First-principles data

Formula  Symmetry  System  Theory  Remark  Volume [Å³/atom]  measured
C16H24Cl2N2O4  P-1, triclinic  +1% (001) biaxial strain  r2SCAN+D3(BJ)-ATM  -  8.7  unstrained C16H24Cl2N2O4 (P-1): volume 8.71 Å³/atom (100 K, diffraction)
CoRuNi2Cu8  I4/mmm, tetragonal  -  MACE-MPA-0 (machine-learned potential)  -  11.9  -
CuRuI6  C2/m, monoclinic  -  rev-vdW-DF2  -  31.4  -
VNi7  P-6m2, hexagonal  -  MEAM (force field)  -  11.6  -
ScMnCo  Amm2, orthorhombic  -  GGA-PBE  -  13.9  -
ZrTa2NiSi4  Pmm2, orthorhombic  pressure: 3 GPa  GGA-PBEsol  -  14.7  -
C4H5ClN2O4  P2_1/c, monoclinic  pressure: 4.5 GPa  HSE06+D3  -  8.7  C4H5ClN2O4 (P21/c) at ambient pressure: volume 10.63 Å³/atom (294 K, diffraction)
MnFe6  C2/m  +1% uniaxial strain along [010]  GGA-PBEsol  not the ground state; doubtful  10.0  -
C6H10Br2HgN2S4  P-1, triclinic  pressure: 1.5 GPa  rVV10  -  12.8  C6H10Br2HgN2S4 (P-1) at ambient pressure: volume 14.02 Å³/atom (293 K, diffraction)
Ga7P4As3  R3m  -  GGA-PBEsol  -  21.2  -
ordered Hf0.25Zr0.25Ti0.5SSe  C2/m, monoclinic  pressure: 1 GPa  rVV10  -  22.1  -
CrGaF6  R-3  -  MACE-MPA-0 (machine-learned potential)  -  13.0  -
La2CoAg  R-3m, rhombohedral  -  PET-OMat-S (machine-learned potential)  -  27.4  -
NbSnPtTe6  R3, rhombohedral  -2% (0001) biaxial strain  rVV10  -  30.1  -
C22H24S2  P-1, triclinic  -  r2SCAN+rVV10  -  9.0  volume 9.79 Å³/atom (300 K, diffraction)
LaZn2SbAs  P4/nmm, tetragonal  -  HSE12s  -  23.1  -
CsGeBi  P6_3mc, hexagonal  -  SCAN  -  38.7  -
Sc2Sn3N4  P-3m1, trigonal  -  GGA-PBEsol  -  14.2  -
ordered Cd0.4Hg0.6Se  I-4m2, tetragonal  -  GGA-PBEsol  -  28.7  -
ordered Cd0.375Zn0.625Se0.5Te0.5  R3m, rhombohedral  -  Stillinger-Weber (force field)  -  27.2  -
copper(I) dicyanamide  Pnma, orthorhombic  -2% (001) biaxial strain  HSE  doubtful: it relaxed to a cell whose proportions differ from the given one's by over 8%  17.1  -
C8H8N2O2  C2/c  at 3 GPa  r2SCAN+D3(BJ)  -  7.8  C8H8N2O2 (C2/c) at ambient pressure: volume 9.38 Å³/atom (133 K, diffraction)
Pd8SbP2  C2/m  +0.75% biaxial strain in the (100) plane  r²SCAN  -  15.5  -
ordered Hf0.5Ti2.5C2  P3m1, trigonal  pressure: 16 GPa  PET-OMat-S (machine-learned potential)  -  11.8  -
CH3F2NOS  P-1, triclinic  +1% (100) biaxial strain  rVV10  -  11.3  -
Co3Pd5  P4/mmm, tetragonal  +1.5% (001) biaxial strain  DFT-LDA  -  12.9  -
Ti2Cu3  I4/mmm, tetragonal  -  EAM (force field)  -  14.2  volume 13.77 Å³/atom (diffraction)
BaPdAgBiSb  Pma2, orthorhombic  pressure: 6 GPa  PET-OMat-S (machine-learned potential)  -  25.0  -
Ca2BiNbO6  C2/m, monoclinic  under uniaxial strain of -1% in the [010] direction  GGA-PBEsol  -  13.7  -
Ba2HfSe4  P21/m  -  MACE-MPA-0 (machine-learned potential)  -  34.8  -
YbPd5Al2  I4/mmm, tetragonal  -  GGA-PBEsol  -  15.3  -
FePdP  P4/nmm, tetragonal  -  r2SCAN-L  -  12.9  -